[PBEsol] Ba2LaNbO6 [C2/m]: Debye temperature derived from elastic moduli = 347.3 K
[MACE-MPA-0 (machine-learned potential)] Th2ZnN3 [Immm]: Debye temperature derived from elastic moduli = 354.8 K
[PBE] rock salt InN [Fm-3m]: Debye temperature derived from elastic moduli = 479.9 K; vs experiment: InN (P63mc): Debye temperature = 660 K (calorimetric, fit over narrow temperature range, heat capacity Debye fit)
[bond-order (force field)] Cd2SeTe [R3m]: Debye temperature derived from elastic moduli = 185.1 K
[r2SCAN] ZrWC2 [P-6m2]: Debye temperature derived from elastic moduli = 514.5 K
[PBEsol] ZrMoC2 [P4/mmm]: Debye temperature derived from elastic moduli = 725.4 K
[PBE] CuPt-ordered InGaAs2 (remark: doubtful): Debye temperature derived from elastic moduli = 265.1 K
[PET-OMAD-S (machine-learned potential)] Sn8SiC [Imm2]: Debye temperature derived from elastic moduli = 186.5 K
[PBEsol] Nb2Se5 [Pmmn]: Debye temperature derived from elastic moduli = 119.1 K
[PBE] Cd2ZnSeTe2 [P3m1]: Debye temperature derived from elastic moduli = 172.5 K
[GFN1-xTB (tight binding)] Al4P3As [Cm]: Debye temperature derived from elastic moduli = 437.5 K
[PBEsol] NbN [Fm-3m]: Debye temperature derived from elastic moduli = 612.6 K; vs experiment: Debye temperature = 363 K (calorimetric, heat capacity)